In the lab, unstrained SrO (Fm-3m) shows a volume of 17.01 Å³/atom (diffraction). At the r2SCAN meta-GGA level, rocksalt SrO (-0.5% uniaxial deformation along [110]) shows a volume of 17.2 Å³/atom.
At the mBEEF level, Sc2Se2S (Immm, orthorhombic) shows a volume of 23.9 Å³/atom.
At the PET-OMat-S (machine-learned potential) level, NbNiPd (I4mm, tetragonal) shows a volume of 14.8 Å³/atom.
According to GGA-PBEsol, HfIrPdIn (F-43m, cubic) has a volume of 17.0 Å³/atom.